| Compound | Space group | System | Functional | Remark | V/N [Å³/atom] | expt. |
|---|---|---|---|---|---|---|
| cubic BaTiO3 | Pm-3m, #221 | pressure: 4.5 GPa | DFT-PBEsol | - | 12 | BaTiO3 (Pm-3m) at ambient pressure: volume = 12.87 Å³/atom (diffraction) |
| Cs2SnI6 double perovskite | - | - | DFT (LDA) | - | 40 | volume = 43.67 Å³/atom (293 K, diffraction) |
| hexagonal MnB2 | P6/mmm, #191 | pressure: 5 GPa | PET-OMat-S (machine-learned potential) | - | 7 | MnB2 (P6/mmm) at ambient pressure: volume = 7.92 Å³/atom (diffraction) |
| hexagonal MoReS4 | P-6m2, #187 | - | rev-vdW-DF2 | - | 18 | - |
| cubic Ni4TiGeO8 | F-43m, #216 | - | MACE-MPA-0 (machine-learned potential) | not the ground state | 11 | - |
| wurtzite InN | - | - | PET-OMAD-S (machine-learned potential) | - | 16 | volume = 15.39 Å³/atom (diffraction) |
| cubic BaF2 | - | - | PET-OMat-S+D3(BJ) (machine-learned potential) | - | 20 | volume = 19.86 Å³/atom (diffraction) |
| FePdNiPt | P4/mmm | - | EAM (force field) | - | 13 | - |